Calculated properties

Compound  Symmetry  Case  measured  Method  Result
triclinic SnCuF6  P-1, No. 2  -  volume = 13.44 Å³/atom (diffraction)  HSE  cell volume per atom 14 A^3/atom
cubic SnZrRa2O6  Fm-3m, No. 225  +1% biaxial strain in the (001) plane  -  r2SCAN+D3(BJ)  ε∞ (isotropic average) 4.389; long-wavelength index of refraction (isotropic average) 2.095; signed birefringence (nε − nω) -0.001